First-principles data

| crystal | symmetry | case | experiment | theory | remark | result |
|---|---|---|---|---|---|---|
| SiCN2H5BrCl2 | Pmm2 | at 2 GPa | - | rev-vdW-DF2 | - | electron band mass 0.28 m0 |
| B1 indium nitride | - | - | InN (P63mc): volume 15.39 Å³/atom (diffraction) | SCAN | - | cell volume per atom 12.5 A^3/atom |
| BiCrSrBaSe6 | F-43m | - | - | r2SCAN | - | total magnetic moment per atom 0.30 Bohr magnetons per atom |
| cubic sodium tungstate | - | +2.4% biaxial strain in the (001) plane | unstrained Na2WO4 (Fd-3m): volume 13.59 Å³/atom (298 K, diffraction) | PBE | - | cell volume per atom 14.6 A^3/atom |
| ZnSb2TiS6 | R3 | - | - | PBE | - | electron band mass 0.72 m0 |
| tin disulfide | - | atomically thin sheet, +1% uniaxial strain along a shortest lattice vector | - | MACE-MPA-0 (machine-learned potential) | - | lowest zone-center optical phonon frequency (negative if imaginary) 192.6 cm⁻¹ |
| Ru3Mo3Ge2Si | P-6 | - | - | PET-OMat-S (machine-learned potential) | - | c44 78.06 GPa |
| ordered Ge1.5Si1.5N4 | P-6 | +1.2% biaxial strain in the (0001) plane | - | HSE06 | - | theoretical band gap 4.49 eV |
| zinc-blende gallium antimonide | F-43m | - | - | PW91 | - | cell volume per atom 30.0 A^3/atom |
| ordered ZnSe0.25Te0.75 | I-42m | - | - | PET-MAD-S 1.6 (machine-learned potential) | without LO-TO splitting | highest-frequency Γ mode without LO–TO splitting 201 cm⁻¹ |
| magnesium titanate | C2/m | - | MgTiO3 (geikielite, R-3): band gap 3.7 eV | HSE06 | - | theoretical band gap 4.50 eV |
| Ti5B2Si | I4/mcm | on the lattice of V5B2Si | - | r2SCAN | - | mean distance to the closest neighbouring atom 2.162 angstrom; average distance from the Ti site to its first coordination shell 2.403 angstrom |
| SbB3N4 | Pmm2 | on the lattice of AlB3N4 | - | LDA | - | density of electronic states g(E) within roughly 0.2 eV on either side of the Fermi level 0.311 states/eV per atom |
| ordered In0.4Ga0.6P0.8As0.2 | Imm2 | - | - | PBE | - | formation energy -0.31 eV/atom |
| rock-salt HfN | Fm-3m | - | volume 11.53 Å³/atom (diffraction) | PBEsol | - | cell volume per atom 11.4 A^3/atom |
| rhombohedral rubidium germanium iodide | R3m | -3% biaxial strain in the (10-10) plane | - | PET-MAD-S 1.6 (machine-learned potential) | - | ΔE vs. the undeformed cell 3.869 meV/atom; mean in-plane stress σ_∥ (positive = tensile) -0.515 GPa |